Calculated properties

crystal; symmetry; case; theory; remark; result; experiment
1T-platinum(IV) selenide; P3̄m1, trigonal; Bi atom occupying a Se lattice site (Bi_Se), 1 of 18 replaced; GFN1-xTB (tight binding); -; density of states within about 0.4 eV of the Fermi energy 0.355 states/eV per atom; -
Pt₂NaSe₃; P6₃mc, hexagonal; -; GGA-PBEsol; -; "calculated largest energy gap near the Fermi level 0.935 eV; calculated energy gap between occupied and unoccupied states 0.935 eV"; -
InAlN2; Pna21; (100) surface, 14.3 Å film; HSE06@PBE; -; E_vac − E_CBM 4.0 eV; -
(001) VInO₃ surface; Pnma, orthorhombic; film 10.4 angstroms in thickness; GGA-PBEsol; -; "density of states within about 0.2 eV of the Fermi energy 0.427 states/eV per atom; spin polarization near the Fermi level 95.60 %; maximum site-projected spin moment 1.194 μ_B"; -
WC-type molybdenum monocarbide; -; neutral missing C atom (V_C), 36-atom cell, Mo-rich growth conditions; r²SCAN; -; formation energy 1.8 eV; -
Zr₃Si₃N₈; R3, rhombohedral; -; HSE; -; "calculated largest energy gap near the Fermi level 3.684 eV; calculated energy gap between occupied and unoccupied states 3.684 eV"; -
SnHf₂O₆; -; sheet; HSE06@PBE; -; ionisation energy 9.3 eV; -
In3GaN4; R3m; (11-20) surface, 5.2 Å film; GGA-PBEsol; -; "mean NN distance 2.009 Å; slab thickness d between the centres of the outermost atoms 3.690 Å; shortest interatomic distance 1.848 Å"; -
(001) body-centered cubic elemental tantalum surface; -; film 14.8 angstroms in thickness; LDA (VWN); -; density of states within about 0.2 eV of the Fermi energy 0.972 states/eV per atom; -
Co₅Fe₂; -; (100) film, ~8 Å thick ({310} of the parent cubic lattice), outermost Fe replaced by Ti; GGA-PBE; doubtful; net magnetic moment μ 1.3 μ_B/atom; -
HfSe; P-6m2; (11-20) surface, 3.5 Å film; LDA; -; electron work function 4.4 eV; -
(001) B1 titanium(IV) carbide surface; -; film 8.6 angstroms in thickness; GGA-PBEsol; -; density of states within about 0.2 eV of the Fermi energy 0.180 states/eV per atom; -
(110) CsCl-type ZnTi surface; -; film 13.1 angstroms in thickness; GGA-PBE; -; calculated Eg 0.0 eV; -
(110) chalcopyrite-type CuPN₂ surface; -; film 6.2 angstroms in thickness; PBE+D3(BJ); -; ionisation energy 5.6 eV; -
CuPt-ordered In₀.₅Ga₀.₅Sb; -; -; LDA; -; "lattice constant a 4.426 Å; unit-cell parameter c 21.75 Å; ρ 5.780 g/cm3; mean NN distance 2.670 Å; shortest interatomic distance 2.623 Å"; -
GeSSe; P2₁/m, monoclinic; sheet, 2-layer slab; PBE+D3(BJ); -; density of states within about 0.2 eV of the Fermi energy 0.122 states/eV per atom; -
B20 manganese silicide; P2₁3, cubic; -; WC; -; "density of states within about 0.2 eV of the Fermi energy 0.675 states/eV per atom; spin polarization near the Fermi level -35.73 %; maximum site-projected spin moment 0.942 μ_B"; ordered moment = 0.4 μB (B20, for Mn, approximate, low-temperature helical phase)
Ta2O5; Cmmm; (010) surface, 19.5 Å film; revPBE; doubtful: it includes the strain energy of another functional's geometry; surface energy per unit area 0.4 J/m2; -
YSc3InN5; Imm2; -; GGA-PBEsol; -; "hole effective mass (harmonic mean over directions) 0.450 m_e; VRH shear modulus G 130.0 GPa; polycrystalline Young's modulus (Hill) 318.7 GPa; Poisson's ratio νH in the Hill approximation 0.226; aggregate compressional wave velocity VP 8.092 km/s"; -
(100) RuTiO₄ surface; Cmmm, orthorhombic; film 12.9 angstroms in thickness; GGA-PBEsol; -; density of states within about 0.2 eV of the Fermi energy 0.676 states/eV per atom; -
kalsilite (KAlSiO4); P63; neutral Al vacancy, 42-atom cell, from the pure elements; GGA-PBEsol; -; formation energy 13.3 eV; -
ordered Al₀.₇₅Ga₀.₂₅P₀.₁₂₅As₀.₈₇₅; Cm, monoclinic; -; revPBE; -; atomic volume 24 Å³ per atom; -
ordered Cd₀.₂Zn₀.₈Se; Cm, monoclinic; I atom occupying a Se lattice site (I_Se) (site 5 of 5), 1 of 15 replaced; WC; doubtful: the moment doesn't fit the electron count, so bands are partly filled on this k-mesh; "total spin magnetic moment of the cell 0.603 μ_B; maximum site-projected spin moment 0.021 μ_B"; -
Sn₂CuAu; Imm2, orthorhombic; -; GGA-PBEsol; -; "lattice constant a 4.272 Å; cell parameter along the b axis 10.49 Å; unit-cell parameter c 7.299 Å; ρ 10.11 g/cm3; mean NN distance 2.641 Å; shortest interatomic distance 2.473 Å"; -
ordered AlSe₀.₅S₀.₅; P3̄m1, trigonal; sheet, 3-layer slab; RPBE+D3; doubtful; E_vac − E_CBM 3.8 eV; -
fcc cobalt metal; -; -; GGA-PBE; -; "lattice constant a 3.514 Å; ρ 9.020 g/cm3; mean NN distance 2.485 Å; shortest interatomic distance 2.485 Å"; a = 3.54 Å, density = 8.8 g/cm³ (fcc, 298 K)
ordered WS₁.₇₅Se₀.₂₅; P3m1, trigonal; neutral S self-interstitial (Sᵢ), 48 atoms per supercell, pure elements as reference; r²SCAN+rVV10; doubtful: it includes the strain energy of another functional's geometry; formation energy 2.3 eV; -
(110) beta-CuPd surface; -; film 6.3 angstroms in thickness; r²SCAN; -; electron work function 5.0 eV; -
Al₂Ru; I4/mmm, tetragonal; neutral missing Ru atom (V_Ru), 27-atom cell, Al-rich growth conditions; MACE-MPA-0+D3(BJ) (machine-learned potential); -; formation energy 0.9 eV; -
(100) Al₆Ag surface; C2/m, monoclinic; film 13.0 angstroms in thickness; GGA-PBEsol; -; surface energy per unit area 1.2 J/m2; -
(001) tetragonal magnesium difluoride surface; -; film 7.6 angstroms in thickness; rVV10; -; E_vac − E_CBM 2.2 eV; -
Al4As3P; P-43m; -; r²SCAN; -; "hole effective mass (harmonic mean over directions) 0.287 m_e; VRH shear modulus G 46.35 GPa; polycrystalline Young's modulus (Hill) 116.5 GPa; frequency of the highest optical mode at Γ in the computed cell 400.8 cm^-1; excess enthalpy over a mechanical mixture of F4̄3m AlP and F4̄3m AlAs 5.058 meV atom⁻¹; Poisson's ratio νH in the Hill approximation 0.257"; -